Simulation summary

tetragonal MgPt2Ni in P4/mmm, #123, ferromagnetic by r2SCAN meta-GGA -> formation energy -0.5 eV atom⁻¹
monoclinic Y2Ag2In3 in C2/m, #12 by vdW-DF3-opt2 (remark: doubtful: it includes the strain energy of another functional's geometry) -> formation energy -0.4 eV atom⁻¹
orthorhombic BaCu2TiS4 in I222, #23 by evGW@r²SCAN -> calculated minimum direct band gap 2.401 eV
tetragonal Na2AlH5 in P4/mmm, #123 by HSE06 hybrid DFT -> formation energy -0.2 eV atom⁻¹
U2Cu4P5 in I4/mmm by PET-OMat-S (machine-learned potential) -> formation energy -0.5 eV atom⁻¹
orthorhombic FeMnNi3 in Cmcm, #63 by PET-OMat-S (machine-learned potential) -> formation energy 0.0 eV atom⁻¹
hexagonal Ag3Sn in P63/mmc, #194, biaxial ε∥ = -1.6%, (10-10) plane by r2SCAN meta-GGA -> cell volume per atom 19 Å3/atom [experiment: unstrained Ag3Sn (Pmmn): volume 18.49 Å³/atom (diffraction)]
tetragonal PbSiAs2 in I-42d, #122 by DFT-LDA -> calculated E_gap 0.0 eV
tetragonal HfAuMn in I4mm, #107 by r2SCAN meta-GGA (remark: not the ground state) -> magnetic moment 0.0 μB per atom
ZrPt2Ga in P42/mmc by r²SCAN+SOC -> calculated E_gap 0.0 eV
tetragonal Ta2WFe in P4/mmm, #123, ferromagnetic by r²SCAN-L -> magnetic moment 0.2 μB per atom
monoclinic Cr7Ga3 in C2/m, #12, uniaxial ε_[010] = +4.5%, ε⊥ = 0 by r2SCAN meta-GGA (remark: doubtful) -> average DOS within approximately ±0.2 eV of the Fermi level 0.400 states/eV per atom, spin polarisation in the vicinity of the Fermi level -7.88 %, max. atomic spin moment ms 3.359 μB, longitudinal stress in uniaxial tension (+) or compression (−) 6.896 GPa
trigonal Ga3As2Sb in P-3m1, #164, same cell size and shape as In3As2Sb by r2SCAN meta-GGA -> calculated E_gap 0.0 eV
KSbI4 in C2/m by DFT-LDA (remark: doubtful) -> electron effective mass 0.62 mₑ
orthorhombic TaWCo6 in Pmm2, #25, biaxial ε∥ = +2%, (001) plane by EAM (force field) -> cell volume per atom 12 Å3/atom
tetragonal Mo3Pt12Al in P4/mmm, #123 by WC -> magnetic moment 0.3 μB per atom
tetragonal Cs2TlCl5 in I4mm, #107, +1.5% axial strain in the [110] direction by DFT-LDA -> cell volume per atom 32 Å3/atom [experiment: unstrained Cs2TlCl5 (Pnma): volume 32.49 Å³/atom (diffraction)]
L12 PtNi3 in Pm-3m, #221 by GGA-PBEsol -> cell volume per atom 12 Å3/atom
Ba5SrLa2Cd8 in I4/mmm by r2SCAN meta-GGA -> average DOS within approximately ±0.4 eV of the Fermi level 0.828 states/eV per atom
triclinic C4H12F4O2Te2Pb2 in P-1, #2, external pressure of 4.5 GPa by r²SCAN+rVV10+SOC -> mh* (harmonic average over directions) 1.676 mₑ
tetragonal Cu6Fe2ZrS8 in P-4m2, #115 by MACE-MPA-0 (machine-learned potential) (remark: not the ground state) -> Hill-averaged shear modulus GH 22.50 GPa, isotropic Young's modulus in the Voigt–Reuss–Hill (VRH) scheme 60.54 GPa, C11 102.8 GPa, C12 43.62 GPa, C13 52.64 GPa, C33 84.14 GPa
BaAl2ZrO6 in P21/c by vdW-DF-C09 -> calculated minimum direct band gap 3.995 eV
triclinic Pt3Ni2 in P-1, #2, ferromagnetic (100) sheets with alternating magnetization by GGA-PBEsol -> magnetic moment 0.0 μB per atom
Ce2PdPt5Al4 in Cmmm by PET-OMat-S (machine-learned potential) -> compression modulus 131 GPa